Simulation summary

orthorhombic perovskite GdRuO3 by DFT (r2SCAN) -> largest sphere-integrated spin magnetic moment 6.84 Bohr magnetons, mean spin splitting ⟨ΔEs⟩ of the filled bands (topmost 1 eV) 0.016 eV, average spin splitting within 1 eV above the conduction band minimum 0.006 eV
FePO4 (Pbca, #61) by r2SCAN+U -> largest sphere-integrated spin magnetic moment 3.85 Bohr magnetons, energy change from the most favourable altermagnetic order to the most favourable competing order -1.1 meV per magnetic atom; vs experimental value: FePO4 (Pnma): ordered moment = 4.15 μB (for Fe, at 2 K, by neutron diffraction, on a powder)
K4Y3US8 (R-3m, #166) by r2SCAN+rVV10 -> largest sphere-integrated spin magnetic moment 2.58 Bohr magnetons
Ti2VAu (P4/mmm, #123) by DFT (r2SCAN) -> largest sphere-integrated spin magnetic moment 1.53 Bohr magnetons
Fe2V3O8 (Cmc21) by r2SCAN+U -> largest sphere-integrated spin magnetic moment 3.91 Bohr magnetons, mean spin splitting ⟨ΔEs⟩ of the filled bands (topmost 1 eV) 0.001 eV, average spin splitting within 1 eV above the conduction band minimum 0.005 eV, energy change from the most favourable altermagnetic order to the most favourable competing order 1.6 meV per magnetic atom
Na3Np2TcN6 (C2/m, #12) by DFT (r2SCAN) -> largest sphere-integrated spin magnetic moment 1.62 Bohr magnetons
CaBe2Ge2-type UCo2P2 by DFT (r2SCAN) -> largest sphere-integrated spin magnetic moment 1.91 Bohr magnetons
URuGa5 (P4/mmm, #123) by DFT (r2SCAN) -> largest sphere-integrated spin magnetic moment 2.23 Bohr magnetons
Y3Co2Ag (P4/mmm, #123) by DFT (r2SCAN) -> largest sphere-integrated spin magnetic moment 1.45 Bohr magnetons
InTiMoO6 (P42nm) by r2SCAN+U -> largest sphere-integrated spin magnetic moment 0.55 Bohr magnetons, energy change from the most favourable altermagnetic order to the most favourable competing order -0.6 meV per magnetic atom
Ti2CoIr9 (P4/mmm, #123) by DFT (r2SCAN) -> largest sphere-integrated spin magnetic moment 2.16 Bohr magnetons
Ti2FePdPt2Al2 (P-4m2, #115) by DFT (r2SCAN) -> largest sphere-integrated spin magnetic moment 2.24 Bohr magnetons
Na2RuO3 (C2/c, #15) by DFT (r2SCAN) -> largest sphere-integrated spin magnetic moment 1.12 Bohr magnetons
CoV3S6 (P6_322, #182) by DFT (r2SCAN) -> largest sphere-integrated spin magnetic moment 2.01 Bohr magnetons, energy change from the most favourable altermagnetic order to the most favourable competing order -47 meV per magnetic atom
AgNpZrS4 (Imma, #74) by DFT (r2SCAN) -> largest sphere-integrated spin magnetic moment 3.52 Bohr magnetons, energy change from the most favourable altermagnetic order to the most favourable competing order -8.1 meV per magnetic atom
Sr2MnPd3As4 (P-4m2, #115) by DFT (r2SCAN) -> largest sphere-integrated spin magnetic moment 4.02 Bohr magnetons
Rb3RhCl7 (P4/mbm, #127) by r2SCAN+rVV10 -> largest sphere-integrated spin magnetic moment 0.56 Bohr magnetons, energy change from the most favourable altermagnetic order to the most favourable competing order -11 meV per magnetic atom
Ti2Mn4Al3C3 (C2/c, #15) by DFT (r2SCAN) -> largest sphere-integrated spin magnetic moment 2.28 Bohr magnetons, mean spin splitting ⟨ΔEs⟩ of the filled bands (topmost 1 eV) 0.058 eV, average spin splitting within 1 eV above the conduction band minimum 0.069 eV, maximal spin polarization P of the charge current 22 %, energy change from the most favourable altermagnetic order to the most favourable competing order 7.6 meV per magnetic atom
CeAuZn (Pnma) by DFT (r2SCAN) -> largest sphere-integrated spin magnetic moment 1.01 Bohr magnetons, energy change from the most favourable altermagnetic order to the most favourable competing order -6.5 meV per magnetic atom
AgMnPtO6 (C2/c, #15) by DFT (r2SCAN) -> largest sphere-integrated spin magnetic moment 2.32 Bohr magnetons
Bi2MnTe4 (C2/m, #12) by r2SCAN+rVV10 -> largest sphere-integrated spin magnetic moment 4.43 Bohr magnetons; vs experimental value: Bi2MnTe4 (R-3m): ordered moment = 4.04 μB (for Mn, 10 K, neutron powder diffraction)
Cs2AgRuCl6 (Fm-3m, #225) by r2SCAN+rVV10 -> largest sphere-integrated spin magnetic moment 0.75 Bohr magnetons
TaCoNi2 (Pmmn, #59) by DFT (r2SCAN) -> largest sphere-integrated spin magnetic moment 1.39 Bohr magnetons
In2VF4 (Pbam, #55) by r2SCAN+U -> largest sphere-integrated spin magnetic moment 2.24 Bohr magnetons, energy change from the most favourable altermagnetic order to the most favourable competing order -4.5 meV per magnetic atom
Ca2FePt3Ge4 (P-4m2) by DFT (r2SCAN) -> largest sphere-integrated spin magnetic moment 2.85 Bohr magnetons
Ag5Co2F12 (C2/m) by r2SCAN+U -> largest sphere-integrated spin magnetic moment 3.02 Bohr magnetons
Hf4CoCu3 (Pmm2, #25) by DFT (r2SCAN) -> largest sphere-integrated spin magnetic moment 0.88 Bohr magnetons
SrMnPoO6 (P312, #149) by DFT (r2SCAN) -> largest sphere-integrated spin magnetic moment 2.46 Bohr magnetons
MgCrSiO5 (C2/c, #15) by r2SCAN+U -> largest sphere-integrated spin magnetic moment 1.76 Bohr magnetons, energy change from the most favourable altermagnetic order to the most favourable competing order -44 meV per magnetic atom
HfMn6GaSn5 (P-6m2, #187) by DFT (r2SCAN) -> largest sphere-integrated spin magnetic moment 3.49 Bohr magnetons, energy change from the most favourable altermagnetic order to the most favourable competing order -30 meV per magnetic atom
MnAuAsO (P4/nmm, #129) by DFT (r2SCAN) -> largest sphere-integrated spin magnetic moment 3.73 Bohr magnetons
SrMnF4 (Cmcm, #63) by r2SCAN+U -> largest sphere-integrated spin magnetic moment 4.15 Bohr magnetons